formula; space group; system; theory; remark; result; measured
In6Te2Se3S; Cm; -; PBE+D3; -; calculated band gap 0.46 eV; -
InGa7Se7S; P3m1; +2% uniaxial strain along [11-20]; PBE+D3(BJ); -; "lattice constant a 3.793 Å; lattice constant c 31.88 Å; density 4.905 g/cm³; mean distance to the nearest neighbour 2.477 Å; shortest distance from Se to its first shell of neighbours 2.483 Å; longest distance from Se to its first shell of neighbours 2.501 Å"; -
zinc chloride; R-3m; -; r²SCAN+D3(BJ)-ATM; -; volume 21.2 Å³ per atom; ZnCl2 (P21/c): volume 25.10 Å³/atom (diffraction)
hafnium silicon selenide; P4/nmm; (001) in-plane biaxial strain of +2%; r²SCAN; doubtful; energy relative to the unstrained cell 9.449 meV/atom; -